Calculated properties

- Li₂HgGeS₂Se₂ in Fmm2, +1% biaxial strain in the (001) plane: SCAN+rVV10 electron effective mass m* 0.18 mₑ
- FeCo2PtN in P4/mmm, at 12 GPa: PBEsol volumetric strain -4.098 %
- PbSn₂Se₃ in Immm, +2.25% biaxial strain in the (001) plane: r2SCAN a-axis length 4.386 angstrom, lattice constant b 6.209 angstrom, lattice parameter c 12.68 angstrom, volumetric mass density 6.554 g/cm^3, mean nearest-neighbour (NN) spacing 3.028 angstrom, minimum distance from Se to its nearest neighbors 3.011 angstrom
- Ti₄W₅ in P3̄m1, -2% biaxial strain in the (10-10) plane: HSE06 theoretical bandgap energy 0.0 eV
- Ir₂Pt₂Ni₃Al₇ in P4/mmm: MACE-MPA-0 (machine-learned potential) ΔH_f -0.8 eV/atom
- C10H14MgN4O8 in P-1, -1.5% biaxial strain in the (001) plane: r2SCAN+D3(BJ) atomic volume 9 Å³ per atom [measured: unstrained C10H14MgN4O8 (P-1): volume 9.69 Å³/atom (293 K, diffraction)]
- Cs₂Cu₂ZrTe₄ in C222, -2.25% biaxial strain in the (001) plane, other dimensions held: HSE06 theoretical minimum direct energy gap 2.386 eV, energy relative to the unstrained structure 6.917 meV per atom, mean in-plane stress (negative in compression) -1.310 GPa
- Hf2ZrGeO8 in C2/m: GW (G₀W₀@HSE06) theoretical bandgap energy 4.7 eV
- Mn₄C₃O in Cmmm: r2SCAN theoretical bandgap energy 0.0 eV
- Nb2AlC MAX phase in P63/mmc: SevenNet-l3i5 (machine-learned potential) atomic volume 15 Å³ per atom
- NbMoSe₄ in P3̄m1: HSE06+D3(BJ) electronic DOS in a window of about ±0.4 eV centered on the Fermi energy 0.307 states/eV per atom
- CoNi in Pm3̄m: LAK electronic DOS in a window of about ±0.2 eV centered on the Fermi energy 0.981 states/eV per atom, mean Fermi speed 4.063 10⁵ m/s, spin polarisation near the Fermi level -72.53 %, maximum local spin moment 2.019 μ_B [measured: CoNi (Fm-3m): ordered moment 1.8 μB (for Co, neutron diffraction)]